Simulation summary

Ba₂CrO₆Y [Fm3̄m, no. 225] / r²SCAN+U / electron effective mass m* 3.20 m₀
CaFHO [Pmn2₁, no. 31] / r2SCAN meta-GGA / electron effective mass m* 0.54 m₀
C₆H₆IN [P3₂, no. 145] / r²SCAN+rVV10 / electron effective mass m* 3.50 m₀
C12H8Br2O [Ccc2] / r²SCAN+rVV10 / electron effective mass m* 3.40 m₀
F₃NiO [P1̄, no. 2] / r²SCAN+U+rVV10 / electron effective mass m* 9.30 m₀
InNbO₅Sr [C2/c, no. 15] / r2SCAN meta-GGA / electron effective mass m* 0.63 m₀
Y4Cu7O16 [P-1] / r2SCAN meta-GGA / electron effective mass m* 9.50 m₀
MnO₈Pa₂Zn [C2, no. 5] / r2SCAN meta-GGA / electron effective mass m* 4.60 m₀
Sr(BF4)F [C2/c] / r2SCAN meta-GGA / electron effective mass m* 0.67 m₀
antiperovskite ClNa₃O / r2SCAN meta-GGA / electron effective mass m* 0.39 m₀
MnSe [Amm2, no. 38] / r2SCAN meta-GGA / electron effective mass m* 0.89 m₀
CdCl₆Cs₃K [R3̄c, no. 167] / r²SCAN+rVV10 / electron effective mass m* 0.54 m₀
zinc-blende InAs [F-43m] / r²SCAN+rVV10 / electron effective mass m* 0.02 m₀; vs observed: electron mass 0.026 m_e
CF₂TbTm [P3m1, no. 156] / r2SCAN meta-GGA / electron effective mass m* 0.56 m₀
Ho₂Na₃ScSe₆ [C2/m, no. 12] / r²SCAN+rVV10 / electron effective mass m* 0.60 m₀
C₁₉H₁₆N₂O₂ [P1̄, no. 2] / r²SCAN+rVV10 / electron effective mass m* 15.00 m₀
BrCuHgS [Pbam, no. 55] / r2SCAN meta-GGA / electron effective mass m* 0.26 m₀
DyPrS₃ [Pnma, no. 62] / r2SCAN meta-GGA / electron effective mass m* 0.40 m₀
O₃TmV [Pnma, no. 62] / r²SCAN+U / electron effective mass m* 5.70 m₀
InLi₂S₄Tl [I4̄, no. 82] / r2SCAN meta-GGA / electron effective mass m* 0.37 m₀
Mg₂PoSe [I4̄2d, no. 122] / r²SCAN+rVV10 / electron effective mass m* 0.16 m₀
SSe₂Tl₆ [C2/m, no. 12] / r²SCAN+rVV10 / electron effective mass m* 0.31 m₀
InSnAsSe [P3m1] / r²SCAN+rVV10 / electron effective mass m* 0.13 m₀
Br₃INb [Immm, no. 71] / r²SCAN+rVV10 / electron effective mass m* 2.40 m₀